Relaxed structures from a DFT study of Ga on Zn's site in ZnS (F-43m)

They can include metastable forms and reference structures, such as a clean host or a free molecule. Learned potentials proposed many of the starting structures, and made any amorphous part.

A periodic cell (GaS27Zn26, net moment 1 μB), relaxed in DD-RSH-CAM with forces of up to 0.11 eV/Å left:
54
Lattice="-8.0852 0 8.0852 0 8.0852 8.0852 -8.0852 8.0852 0" pbc="T T T"
Zn -2.688 2.697 0.014
Zn -2.741 0.028 2.739
Zn -5.396 2.725 2.684
Zn -8.103 5.389 2.716
S -4.046 4.056 4.044
S -6.743 6.747 4.037
S -9.436 9.445 4.049
Zn -5.348 0.031 5.345
Zn -8.076 2.691 5.398
Zn -2.691 2.721 5.394
Zn -10.774 5.387 5.392
Zn -5.393 5.411 5.387
Zn -8.093 8.093 5.39
Zn -5.388 10.778 5.393
S -6.737 4.049 6.732
S -9.435 6.739 6.741
S -4.04 6.747 6.739
S -12.122 9.446 6.733
S -6.743 9.43 6.739
S -9.431 12.149 6.742
Zn -5.386 2.713 8.072
Zn -8.082 5.402 8.084
Zn -2.727 5.381 8.092
Zn -10.781 8.098 8.08
Zn -5.394 8.092 8.089
Zn -8.084 10.796 8.08
Ga -8.054 16.045 8.117
S -9.434 4.056 9.433
S -12.133 6.742 9.42
S -6.74 6.741 9.439
S -9.425 9.437 9.425
S -4.051 9.44 9.436
S -14.815 9.47 9.438
S -12.131 12.106 9.442
S -6.748 12.153 9.429
S -9.547 14.776 9.529
Zn -8.099 2.712 10.782
Zn -10.787 5.408 10.777
Zn -5.393 5.388 10.777
Zn -13.478 8.093 10.773
Zn -8.084 8.098 10.781
Zn -10.779 10.771 10.787
S -9.427 6.736 12.127
S -12.127 9.413 12.138
S -6.731 9.447 12.117
S -14.818 12.11 12.121
S -9.428 12.103 12.142
S -12.128 14.8 12.13
Zn -8.076 5.38 13.451
Zn -10.764 8.089 13.485
S -14.723 14.778 14.714
S -12.109 12.108 14.825
S -9.41 9.424 14.853
Zn -13.456 13.466 16.154
